compound	space group	case	measured	method	remark	V/N [Å3/atom]
rhombohedral ordered In0.75Ga0.25Se	No. 160	biaxial ε_∥ = -1%, (0001) plane	-	r2SCAN+D3(BJ)	-	27.9
orthorhombic Co3Ta	No. 59	-	Co3Ta (Pm-3m): volume = 12.36 Å³/atom (diffraction)	DFT-r2SCAN	-	12.2
Ga4B2As5Sb	P3m1	-	-	BEEF-vdW	-	21.7
rhombohedral PZO (PbZrO3)	No. 148	uniaxial [0001] strain of +1%	unstrained PbZrO3 (Pbam): volume = 14.27 Å³/atom (100 K, diffraction)	DFT-PBEsol	doubtful: it relaxed to a cell whose proportions differ from the given one's by over 8%	16.2
Y2Co4Si3P	P4mm	no spin	-	DFT-PBEsol	-	13.9
TaSn2	P6422	-	TaSn2 (Fddd): volume = 22.04 Å³/atom (diffraction)	DFT (LDA)	-	19.9
hexagonal Zr2Te	No. 194	-	-	DFT-r2SCAN	-	24.6
tetragonal ordered Na0.5Li0.5BaNb2O6	No. 139	at a pressure of 6 GPa	-	DFT-PBEsol	-	12.4